According to PET-OMat-S (machine-learned potential), InAl2Ru12 (I4/m, no. 87) has a Hill shear modulus of 84.74 GPa, a Hill-averaged Young's modulus of 226.1 GPa, a C11 of 328.4 GPa, a C12 of 171.1 GPa, a C13 of 181.1 GPa and a C33 of 319.6 GPa.
According to SevenNet-l3i5+D3(BJ) (machine-learned potential), bromoform (CHBr3) (P63, no. 173) (remark: without LO-TO splitting) has a highest phonon wavenumber at q = 0 (without LO–TO splitting) of 3126 cm⁻¹.
According to TPSSh, corundum-type Ta2Mg4O9 (under 6 GPa pressure) has a calculated energy gap of 5.4 eV.
At the PBEsol level, Ni12PtFe3 (P4/mmm, no. 123) shows a transverse acoustic velocity v_T in polycrystalline form of 3.229 km s⁻¹ and a Debye temperature (elastic) of 484.6 K.
At the PBEsol level, MgK2Rb2P2 (R-3m, no. 166) shows a C13 of 6.45 GPa, a C33 of 36.67 GPa, a C44 of 4.93 GPa, a Poisson's ratio from the Hill-averaged bulk and shear moduli of 0.301, a longitudinal sound speed in the polycrystalline material of 3.431 km s⁻¹ and a transverse acoustic velocity v_T in polycrystalline form of 1.831 km s⁻¹.
According to rev-vdW-DF2, Si6C5Sn (P3m1, no. 156) has an enthalpy of formation of 0.4 eV atom⁻¹.
According to rVV10, C2H18CdN2O12S2 (P-1, no. 2) ((001)-plane biaxial strain: +1.6%, cell clamped out of plane) has a calculated E_g^dir of 4.312 eV.
At the PBEsol level, AlSc4N5 (R-3m) shows an enthalpy of formation of -1.9 eV atom⁻¹.
According to PBEsol, Sn2TiNbSe8 (C2/m, no. 12) has an enthalpy of formation of -0.6 eV atom⁻¹.
According to PBEsol, MnRh5Cu2 (I4/mmm) has a D(E) averaged from about 0.2 eV below to about 0.2 eV above E_F of 0.969 states/eV per atom, a spin polarisation near the Fermi level of 24.58 %, a Hill shear modulus of 120.1 GPa, a Hill-averaged Young's modulus of 307.6 GPa, a C11 of 368.9 GPa and a C12 of 168.8 GPa.
According to HSE06, InCuBr4 (C2/m, no. 12) ((100) in-plane biaxial strain of -1.2%) (remark: doubtful: the differences between the cells may be largely numerical noise or rounding) has a calculated energy gap of 1.0 eV.
According to r2SCAN, Mg2Be4SeTe5 (Cm, no. 8) has a minimum distance from Te to its nearest neighbors of 2.404 angstrom and a longest Te–neighbour distance in the first coordination sphere of 2.776 angstrom.
According to rev-vdW-DF2, CaPS3 (R-3, no. 148) has a calculated energy gap of 2.7 eV.
At the Stillinger-Weber (force field) level, HgCd7SeTe7 (R3m, no. 160) shows a bulk modulus of 44 GPa.
According to LAK, CuCo2Zr3 (Cmmm, no. 65) has a D(E) averaged from about 0.2 eV below to about 0.2 eV above E_F of 0.878 states/eV per atom.
According to LDA, GaAl2Fe3 (P-3m1, no. 164) (remark: without LO-TO splitting) has a highest phonon wavenumber at q = 0 (without LO–TO splitting) of 382 cm⁻¹.
According to SevenNet-l3i5 (machine-learned potential), Sc5GeS4 (I4/m) has an enthalpy of formation of -1.7 eV atom⁻¹.
At the PBEsol level, B19 VPt (Pmma) (+1.2% uniaxial strain along [100]) shows a mean atomic volume of 14 Å³/atom. Measurements on unstrained VPt (P4/mmm) find a volume of 14.08 Å³/atom (diffraction).
According to PBEsol, Li2GeSe3 (Cc, no. 9) has a mean atomic volume of 23 Å³/atom.
According to LDA, MoO3 (Cmcm, no. 63) ((100) in-plane biaxial strain of +0.8%) has a strain energy E_s of 1.004 meV/atom and a mean in-plane stress (negative in compression) of 1.629 GPa.
At the PBEsol level, Sc2Rh4ZnGe (R-3m) shows a mean atomic volume of 14 Å³/atom.
According to MACE-MPA-0 (machine-learned potential), Co3V2Ti3 (Immm, no. 71) has an enthalpy of formation of -0.3 eV atom⁻¹.
At the PBEsol level, Ni2Co2Fe3Mn3 (P4mm, no. 99) (remark: doubtful) shows a D(E) averaged from about 0.2 eV below to about 0.2 eV above E_F of 1.330 states/eV per atom, a spin polarisation near the Fermi level of 22.11 % and a maximum atom-resolved spin moment of 2.264 μB.
At the HSE12s level, zinc-blende CdSe (F-43m) (+1.6% biaxial strain in the (110) plane) shows a calculated energy gap of 1.5 eV. As measured, unstrained CdSe (sphalerite, F-43m) has a band gap of 1.7 eV (300 K, direct).